Calculated properties

Task: estimate the SOGGA result for the (10-11) surface of Ir2Cu3 (space group R-3m) (4.6 Å film).
Answer: calculated band gap 0.00 eV

When MgTe (P63mc) is measured, a = 4.54, c = 7.395 Å.
Q: What does r²SCAN give for wurtzite MgTe?
A: The lattice parameter a is 4.577 Å and the c-axis lattice parameter is 7.455 Å.

Q: What does HSE06 give for a neutral lithium vacancy (VLi) in Li2MgI4 (space group Cmmm) (42-atom cell) (remark: doubtful: the run may have ended in a false, metastable or unconverged electronic or spin state)?
A: The calculated largest energy gap near the Fermi level is 4.230 eV and the calculated occupied-unoccupied gap is 0.000 eV.

Task: estimate the r²SCAN result for the (001) Ti2GeO6 surface (space group P4_2/mnm) (4.4 Å film).
Answer: conduction band minimum below the vacuum level 3.64 eV

Q: What does GGA-PBEsol give for copper at the magnesium position (CuMg) in SrCa2MgAu4 (space group R-3m) (1 in 4)?
A: The DOS within ~0.4 eV of EF is 0.508 states/eV per atom.

Q: What does HSE06 give for IrZnIn2 (space group P6_3/mmc)?
A: The DOS within ~0.4 eV of EF is 0.178 states/eV per atom.

Q: What does LDA give for a free-standing 2D crystal of CoI3 (space group R-3) (2 layers)?
A: The ionization potential is 5.55 eV.

Q: What does r²SCAN give for a neutral N vacancy (next to 3 Al and 1 In) in Sc3In2Al3N8 (space group P3m1) (48-atom cell)?
A: The mean outward NN displacement Δr around the defect is 0.036 Å and the largest displacement of a host atom is 0.408 Å.

Task: estimate the r²SCAN result for the (11-20) Co3NiCu2 surface (space group P-6m2) (3.7 Å film).
Answer: DOS within ~0.2 eV of EF 0.729 states/eV per atom and max. atomic spin moment ms 2.150 Bohr magnetons

Task: estimate the r²SCAN result for the (11-20) Pt3Ag surface (space group R-3m) (8.3 Å film).
Answer: work function 4.93 eV

Q: What does r2SCAN+SOC give for Pt2Cu (space group P3m1)?
A: The DOS within ~0.4 eV of EF is 0.757 states/eV per atom.

Q: What does PBEsol+D3(BJ) give for Zn substituting for Al in NaAlF4 (space group P21/m) (1 in 4)?
A: The total magnetization of the cell is 1 Bohr magnetons and the max. atomic spin moment ms is 0.208 Bohr magnetons.

Q: What does LDA give for copper at the magnesium position (CuMg) in Mg2Sc3Hf (space group P4/mmm) (1 in 8) (remark: doubtful: it includes the strain energy of another functional's geometry)?
A: The substitution energy is 0.25 eV.

Q: What does GGA-PBEsol give for Y5Sc3As4P4 (space group C2/m)?
A: The polycrystalline shear modulus in the Voigt-Reuss-Hill approximation is 57.52 GPa, the polycrystalline Young's modulus (Hill) is 142.4 GPa, the mixing energy relative to Y5Sc3As8 and Y5Sc3P8 in the R-3m structure is 7.133 meV atom⁻¹, the Poisson's ratio from the Hill-averaged bulk and shear moduli is 0.238, the aggregate compressional wave velocity VP is 5.867 km/s and the isotropic aggregate VS is 3.441 km/s.

Task: estimate the HSE06 result for the (10-11) WB2 surface (space group R-3m) (12.3 Å film).
Answer: work function 4.61 eV

Task: estimate the LDA result for the (11-20) In3GaP2Sb2 surface (space group R3m) (10.8 Å film) (remark: doubtful: it includes the strain energy of another functional's geometry).
Answer: E_surf 0.59 J/m^2

Q: What does N12 give for a neutral oxygen interstitial defect (O_i) in Sr2Zn3Ga4Ge (space group P-4m2) (30-atom cell, from the pure elements) (remark: doubtful: it includes the strain energy of another functional's geometry)?
A: The energy of formation is -2.47 eV.

Q: What does HSE06 give for a neutral bismuth vacancy (VBi) (site 1 of 2) in Ca8AuBi5 (space group I-4) (28-atom cell)?
A: The calculated largest energy gap near the Fermi level is 0.512 eV, the calculated occupied-unoccupied gap is 0.000 eV, the total magnetization of the cell is 1 Bohr magnetons and the max. atomic spin moment ms is 0.107 Bohr magnetons.

Task: estimate the LDA result for Ni substituting for Li in a sheet of LiH2N (25% Ni) (remark: doubtful).
Answer: work function 4.23 eV

Q: What does HSE06 give for arsenic at the bismuth position (AsBi) in BiBO3 (space group P2_1/c) (1 in 8)?
A: The substitution energy is 0.57 eV.

Q: What does vdW-DF-cx give for a free-standing 2D crystal of WMoS3Se (space group C2/m) (3 layers) (remark: doubtful)?
A: The ionization potential is 5.06 eV.

Q: What does PBEsol+SOC give for Cr3Pt3Au2 (space group Cmmm) (remark: not the ground state)?
A: The magnetic moment is 1.35 μ_B/atom.

Task: estimate the HSE06 result for silver at the zinc position (AgZn) in ZnSnAsSb (space group I2_12_12_1) (1 in 10) (remark: doubtful).
Answer: calculated occupied-unoccupied gap 0.000 eV

Q: What does r2SCAN+SOC give for the (111) surface of Cs2BiF6 (space group Fm-3m) (10.7 Å film)?
A: The work function is 5.55 eV.

Task: estimate the vdW-DF2 result for nickel at the lead position (NiPb) in B1 PbS (1 in 16).
Answer: substitution energy 1.67 eV

Q: What does LAK give for a neutral ruthenium interstitial (Ru_i) in SrCaRu2Ge2 (space group P4mm) (24-atom cell)?
A: The DOS within ~0.4 eV of EF is 0.438 states/eV per atom.

Task: estimate the GGA-PBEsol result for RbBa2BiO5 (space group Immm).
Answer: V/N 18.7 Å^3/atom

Task: estimate the r²SCAN result for KAg3ZrSe4 (space group P-43m).
Answer: V/N 30.3 Å^3/atom

Q: What does r²SCAN give for a neutral zirconium vacancy (Vac_Zr) in ZrV3Mo2N6 (space group P3m1) (48-atom cell, from the pure elements)?
A: The energy of formation is 1.89 eV.

Task: estimate the HSE06 result for Zr2TiC3 (space group I4/mmm).
Answer: DOS within ~0.4 eV of EF 0.103 states/eV per atom

Q: What does r2SCAN+D3(BJ) give for Ge substituting for S in 1T-NbS2 (space group P-3m1) (1 in 18)?
A: The DOS within ~0.4 eV of EF is 0.502 states/eV per atom.

Task: estimate the GGA-PBEsol result for the (101) surface of Zr5Fe4Rh (space group P4/mmm) (12.4 Å film).
Answer: magnetic moment 0.31 μ_B/atom